First-principles data

r2SCAN+D4 gives MoO3·H2O in Cmc21 a calculated smallest direct gap of 1.94 eV.
HSE06 hybrid DFT gives KSi in P-43n a calculated smallest direct gap of 1.82 eV.
HSE06 hybrid DFT gives RaBaSi in Pnma, #62 a calculated smallest direct gap of 0.42 eV, a crystal density of 5.33 g cm⁻³ and a signed distance to the hull of all other phases (positive above) of 47 meV/atom.
r2SCAN meta-GGA gives PrBO3 in Pnma (remark: 4f levels left out) a calculated smallest direct gap of 5.21 eV.
HSE06 hybrid DFT predicts that GeIBr in Pmmn has a calculated smallest direct gap of 2.34 eV.
HSE06 hybrid DFT predicts that Sr4Cl5F3 in Pm, #6 has a calculated smallest direct gap of 6.90 eV.
HSE06 hybrid DFT predicts that M'-LuTaO4 in P2/c, #13 has a calculated smallest direct gap of 6.10 eV and a calculated E_gap with SO coupling of 5.72 eV.
HSE06 hybrid DFT predicts that Ge2TeI2 in R-3m, #166 has a calculated smallest direct gap of 1.68 eV.
r2SCAN+rVV10 predicts that Sr2SnSe4 in I-42d, #122 has a calculated smallest direct gap of 1.95 eV.
HSE06 hybrid DFT predicts that Ba3WO6 in P21/c, #14 has a calculated smallest direct gap of 4.43 eV, a calculated E_gap with SO coupling of 4.27 eV, a crystal density of 6.81 g cm⁻³ and a signed distance to the hull of all other phases (positive above) of 20 meV/atom.
HSE06 hybrid DFT gives BiO(IO3) in Pca21, #29 a calculated smallest direct gap of 3.92 eV and a calculated E_gap with SO coupling of 3.37 eV. Experimentally, it has a band gap of 3.0 eV (powder, UV-vis diffuse reflectance).
HSE06 hybrid DFT gives TlBiS2 in R-3m, #166 a calculated smallest direct gap of 0.83 eV. In the lab, TlBiS2 (R-3m) shows a band gap of 0.4 eV.
HSE06 hybrid DFT predicts that CaPbHgO4 in P2/m, #10 has a calculated smallest direct gap of 1.69 eV and a calculated E_gap with SO coupling of 1.38 eV.
HSE06 hybrid DFT predicts that CsHBr4 in C2/m, #12 has a calculated smallest direct gap of 3.48 eV.
HSE06 hybrid DFT predicts that SrZnSn2O6 in P-31m has a calculated smallest direct gap of 4.26 eV, a crystal density of 5.48 g cm⁻³ and a signed distance to the hull of all other phases (positive above) of 57 meV/atom.
HSE06 hybrid DFT predicts that SrLuOsH7 in P3m1 has a calculated smallest direct gap of 3.93 eV and a calculated E_gap with SO coupling of 3.65 eV.
r2SCAN+rVV10 predicts that rock-salt LiH has a calculated smallest direct gap of 3.59 eV.
HSE06 hybrid DFT gives In3AlAsP3 in Pmm2 a calculated smallest direct gap of 1.53 eV and a crystal density of 4.51 g cm⁻³.
HSE06 hybrid DFT predicts that CsBeInF4 in Pnma has a calculated smallest direct gap of 5.14 eV.
HSE06 hybrid DFT gives PbLaO2Cl in I4mm, #107 a calculated smallest direct gap of 4.43 eV.
HSE06 hybrid DFT predicts that rock-salt CsH has a calculated smallest direct gap of 3.27 eV and a crystal density of 3.41 g cm⁻³. In experiments on it, the band gap is 4.4 eV (at zero pressure) and the density is 3410 kg/m³ (298 K).
DFT (PBEsol) gives Li3BiBrCl5 in P1 a calculated smallest direct gap of 3.64 eV.
HSE06 hybrid DFT predicts that CsVF6 in R-3m, #166 has a calculated smallest direct gap of 5.07 eV.
HSE06 hybrid DFT gives PdMoO4 in P42/m, #84 a calculated smallest direct gap of 2.89 eV, a crystal density of 2.96 g cm⁻³ and a signed distance to the hull of all other phases (positive above) of 8 meV/atom.